DFT results

compound & space group & case & method & remark & result & experiment \\
\hline
h-ScN & P63/mmc & - & PBE & - & bulk modulus 161 GPa & ScN (Fm-3m): bulk modulus = 221 GPa (powder, synchrotron XRD in a diamond anvil cell to 53.9 GPa) \\
HfSiO4 & No. 3 & -1.5% uniaxial strain along [010] & r2SCAN & doubtful & hole mass (harmonic mean over directions) 3.196 m_e & - \\
willemite-II Si3N4 & - & -1% biaxial strain in the (001) plane & PBE0@PBE & - & theoretical band gap 6.21 eV & unstrained Si3N4 (γ, spinel, Fd-3m): band gap = 5.05 eV (direct) \\
cadmium magnesium sulfide (CdMg3S4) & No. 99 & - & HSE06 & - & theoretical smallest direct gap 1.502 eV & - \\
WMo2VS8 & Imm2 & -1.2% biaxial strain in the (010) plane & rev-vdW-DF2 & - & density of states within about 0.4 eV of the Fermi level 0.286 states/eV per atom; energy relative to the unstrained cell 4.471 meV/atom; mean in-plane stress, positive in tension -3.338 GPa & - \\
intermetallic La2Ni2Ga3Al & No. 38 & +3% biaxial strain in the (010) plane & PBE & - & density of states within about 0.2 eV of the Fermi level 0.741 states/eV per atom; energy relative to the unstrained cell 18.70 meV/atom; mean in-plane stress, positive in tension 4.478 GPa & - \\
LaTaP2Br2 & No. 166 & on the lattice of LaTaP2Cl2 & HSE06 & - & theoretical smallest direct gap 0.217 eV & - \\
RuBC & No. 187 & - & PBE & not the ground state; doubtful & density of states within about 0.2 eV of the Fermi level 0.743 states/eV per atom; mean Fermi velocity 3.902 10⁵ m/s & - \\
tantalum cobalt silicide (Ta3Co5Si2) & No. 127 & - & PBE & - & largest spin moment on one atom 0.140 μB & - \\
GeSi3O8 & No. 5 & +1% biaxial strain in the (001) plane & PBE & - & longest distance from Ge to its first shell of neighbours 1.756 Å; strain normal to the (001) plane 0.079 % & - \\
LaScAl2O6 & Imm2 & - & PBEsol & - & hole mass (harmonic mean over directions) 1.070 m_e & - \\
K2NiF4-type Sr2SnO4 & No. 139 & -2% biaxial strain in the (001) plane & rigid-ion Morse (force field) & - & volume 14.6 Å³ per atom & - \\